Computed values

formula & space group & system & method & remark & result & experiment \\
\hline
(10-12)-oriented trigonal BrCa$_{2}$H$_{3}$ surface & P-3m1 & - & DFT-r2SCAN & - & γ$_{surf}$ 0.5 J m-2 & - \\
monoclinic HfN$_{6}$Ta$_{3}$ & P2$_{1}$/m & - & r2SCAN+DMFT at 600 K & - & DMFT magnetic-ion character of the band-edge states (lesser of the two edge values, 0 if there is no gap or a broad band defines it) 0.00 % & - \\
triclinic In$_{2}$O$_{5}$P & P-1 & - & a fit to the RPA's screening (on r2SCAN's bands) & - & inverse screening length 1.38 Å⁻¹ & - \\
orthorhombic CdCu$_{2}$S$_{2}$SiTe$_{2}$ & Fmm2 & - & r2SCAN+rVV10 & - & E$_{form}$ -0.4 eV atom⁻¹ & - \\
orthorhombic NiO$_{5}$Ti$_{2}$ & Cmcm & - & DFT-r2SCAN & - & mean atomic volume 11 Å³ per atom & - \\
rhombohedral CClLa$_{2}$ & R-3m & - & r2SCAN+rVV10 & - & K$_{0}$ 71 GPa & - \\
double perovskite Ba$_{2}$InO$_{6}$Ta & - & - & DFT-HSE06 & - & calculated minimum direct band gap 5.96 eV & - \\
MgVO3 & Cmcm & - & the RPA on formation and cohesion (on r2SCAN's orbitals) & from bcc V and O2 molecules & RPA formation energy -2.71 eV atom⁻¹ & - \\
(401)-oriented monoclinic Co$_{2}$CuFe$_{8}$ surface & C2/m & - & DFT-r2SCAN & - & γ$_{surf}$ 2.5 J m-2 & - \\
tetragonal GeNb$_{3}$ & P4$_{2}$/n & without spin polarization & DFT-r2SCAN & - & mean atomic volume 18 Å³ per atom & GeNb3 (Pm-3n): volume 17.25 Å³/atom (diffraction) \\
monoclinic Cu$_{2}$GeHgSSe$_{3}$ & Cm & - & r2SCAN+rVV10 & - & total magnetic moment per atom 0.0 μB/atom & - \\
cubic BaO$_{3}$Ta & Pm-3m & - & DFT-r2SCAN & - & mean atomic volume 14 Å³ per atom & - \\
La2Mn3Cu9As7 & P-6 & (10-11) surface & DFT-r2SCAN & perhaps lowered by a distortion & γ$_{surf}$ 0.8 J m-2 & - \\
tetragonal Ag$_{2}$SiTe$_{4}$Zn & I-4 & - & HSE06+D3 & - & total magnetic moment per atom 0.0 μB/atom & - \\
orthorhombic Cs$_{2}$O$_{4}$Ru & Pnma & - & DFT-r2SCAN & - & shear modulus μ 10 GPa; elastic modulus 26 GPa & - \\
GaPSe2S2 & P222 & - & derived from G0W0 with the Bethe-Salpeter equation (from r2SCAN) and from G₀W₀@r2SCAN & - & E$_{b}$/E$_{g}$,dir (lowest singlet exciton, minimum direct G0W0 gap) 24 % & - \\